Computed values

Task: estimate the DFT (PBEsol) result for In2AuSb3 in Imm2.
Answer: lowest optical phonon at the zone centre (negative if imaginary) 26.50 cm⁻¹

Task: estimate the r2SCAN meta-GGA result for RuCuAl4 in Cmmm (-0.5% biaxial strain in the (100) plane).
Answer: longest distance from Al to its first shell of neighbours 3.135 Å and strain normal to the (100) plane 0.442 %

Task: estimate the SevenNet-0+D3(BJ) (machine-learned potential) result for orthorhombic Ta2O5 in Pmmn (-0.75% biaxial strain in the (100) plane).
Answer: volume 13.9 Å³ per atom
In the lab, unstrained Ta2O5 (Pmmm) shows a volume of 12.73 Å³/atom (diffraction).

Task: estimate the DFT-LDA result for trigonal Ag5InBiO6 in P312.
Answer: volume 14.3 Å³ per atom

Q: What does PBE0@PBE give for orthorhombic ZnSeO4 in Cmcm?
A: The theoretical smallest direct gap is 4.778 eV.

Q: What does GFN1-xTB (tight binding) give for trigonal Al3P2As in P3m1 (-2.4% biaxial strain in the (0001) plane)?
A: The volume is 20.7 Å³ per atom.

Task: estimate the rigid-ion Morse (force field) result for trigonal CoNi5O6 in P-3m1 (-1.2% biaxial strain in the (0001) plane).
Answer: volume 9.1 Å³ per atom

Q: What does DFT (PBEsol) give for tetragonal Mg2LaTaO6 in P4/mmm?
A: The energy of formation is -1.99 eV per atom.

Q: What does PW91 give for bct Si in I4/mmm?
A: The elastic constant C33 is 182.4 GPa, the elastic constant C44 is 50.59 GPa, the Poisson's ratio (Hill average) is 0.257, the Vickers hardness (empirical estimate) is 7.113 GPa, the longitudinal speed of sound in a polycrystal is 8.170 km/s and the transverse speed of sound in a polycrystal is 4.670 km/s.
Experimentally, Si (Fd-3m) has a Poisson's ratio of 0.23 (substrate, approximate), a Vickers hardness of 12 GPa and a longitudinal speed of sound of 8.43 km/s (approximate). Experimentally, Si (cubic, Fd-3m) has a transverse speed of sound of 5.344 km/s (0 K).

Q: What does DFT (PBEsol) give for rhombohedral NaNbO3 in R3c (+1.6% biaxial strain in the (0001) plane)?
A: The volume is 12.2 Å³ per atom.
In experiments on unstrained NaNbO3 (R3c), the volume is 11.93 Å³/atom (84 K, diffraction).

Task: estimate the DFT (PBE) result for trigonal ordered Mg0.75Zn0.25Se in P3m1.
Answer: mean electron mass 0.17 electron masses

Q: What does r2SCAN meta-GGA give for tetragonal ordered Hf0.5Ti0.5O2 in P4/mmm?
A: The mean electron mass is 2.02 electron masses.